Computed values

orthorhombic Na1 O4 Si1 V1 (space group No. 63) by PBE+U -> largest atomic spin magnetic moment 1.910 Bohr magnetons
tetragonal Co1 Mn1 Ni3 Pt3 (space group No. 115) by DFT (LDA) -> cell volume per atom 12.1 Å³/atom
monoclinic Mo1 Nb1 Pt2 (space group No. 6) by DFT-PBE -> theoretical E_g 0.00 eV
hexagonal CrSi (chromium monosilicide) (space group No. 194), FM ordering by DFT-PBEsol -> near-Fermi-level density of states (DOS, window half-width ≈ 0.4 eV) 0.771 states/eV per atom, spin polarization around the Fermi energy 36.36 %, largest atomic spin magnetic moment 1.784 Bohr magnetons
rhombohedral Ni1 Pt1 Si4 (space group No. 166) by DFT-PBEsol -> cell volume per atom 14.6 Å³/atom
W2Mo2SeS7 (space group Cm), +1% biaxial strain in the (100) plane by GFN1-xTB (tight binding) -> theoretical minimum vertical band gap 0.837 eV
tetragonal NbP (niobium phosphide) (space group No. 109), (001) biaxial strain, ε = -1% by DFT-PBEsol -> lowest zone-center optical phonon frequency (negative if imaginary) 186.7 1/cm
cubic ordered SrHf₀.₅Zr₀.₅O₃ (space group No. 225) by DFT-PBEsol (remark: doubtful) -> m_h* (harmonic average over directions) 1.221 m₀
SrGeCO (space group P3m1) by DFT-PBEsol -> m_h* (harmonic average over directions) 1.741 m₀
monoclinic ordered Mg₀.₃₇₅Zn₀.₆₂₅O (space group No. 6) by MACE-MPA-0 (machine-learned potential) -> heat of formation -2.02 eV/atom
rhombohedral Ba1 Hg1 O2 (space group No. 166), +1.6% [11̄00] uniaxial strain by DFT (LDA) -> cell volume per atom 22.0 Å³/atom [measured: unstrained Ba1 Hg1 O2 (P6322): volume 20.59 Å³/atom (diffraction)]
monoclinic Pt1 Se4 Ti1 (space group No. 10) by vdW-DF-C09 (remark: doubtful: it includes the strain energy of another functional's geometry) -> heat of formation -0.67 eV/atom
wurtzite indium phosphide, under uniaxial strain of +2% in the [0001] direction, other dimensions fixed by DFT (r2SCAN) (remark: without LO-TO splitting) -> highest phonon wavenumber at q = 0 (without LO–TO splitting) 319 1/cm [measured: unstrained InP (zincblende, F-43m): highest zone-centre phonon 308.2 cm⁻¹ (4.2 K, quoted from earlier work)]
orthorhombic Si₂N₂O (disilicon dinitride oxide) (space group No. 36), -1% [100] uniaxial strain by GW (G0W0 from PBE) -> theoretical minimum vertical band gap 7.044 eV
In2AsN (space group P-4m2), -2% biaxial strain in the (001) plane by PBE+D3(BJ) -> theoretical E_g 0.00 eV
tetragonal ordered Cd₀.₅Zn₀.₅Te (space group No. 115) by DFT-PBE -> cell volume per atom 32.7 Å³/atom